ThCN in C2/m, +2% (100) biaxial strain by DFT-PBEsol (remark: without LO-TO splitting) => highest zone-center phonon 1837 cm⁻¹
β-Li₂SO₄ by DFT-PBE => shortest distance from O to its first shell of neighbours 1.489 Å, longest distance from O to its first shell of neighbours 1.495 Å
Mo₆PtAl in Pm3̄ by DFT-PBEsol => lattice constant a 4.943 Å, density 10.97 g/cm³, mean distance to the nearest neighbour 2.514 Å
TiW2NbO8 in Pmmm by SCAN (remark: doubtful: it includes the strain energy of another functional's geometry) => formation energy -2.5 eV per atom
WMoS₄ in P6̄m2 by r²SCAN+D3(BJ) => lowest optical phonon at the zone centre (negative if imaginary) 29.27 cm⁻¹
2H-GaAs by GFN1-xTB (tight binding) => volume 24 Å³ per atom; vs observed: GaAs (F-43m): volume = 22.59 Å³/atom (diffraction)
WRe3B8 in Imm2 by DFT-PBE => calculated band gap 0.0 eV
In₂AlP₂As in P3m1, with the lattice vectors of Ga₂AlP₂As by DFT-PBE => electron effective mass 0.35 electron masses
stishovite (SiO2) in P42/mnm by PET-OMat-S (machine-learned potential) => volume 8 Å³ per atom; vs observed: volume = 7.77 Å³/atom (300 K, diffraction)
SrFe2GeO6 in P4/mmm, at 2 GPa by revPBE => magnetic moment 0.7 μB per atom
Si5C3 in Cm, +1.5% shear strain between [001] and [010] by DFT (r2SCAN) => mean distance to the nearest neighbour 1.945 Å, shortest distance from Si to its first shell of neighbours 1.871 Å, longest distance from Si to its first shell of neighbours 2.252 Å
2H-SiC in P63mc, -1.5% uniaxial strain along [0001] by GW (G₀W₀@PBE) => calculated band gap 3.1 eV; vs observed: unstrained SiC (2H, P63mc): band gap = 3.3 eV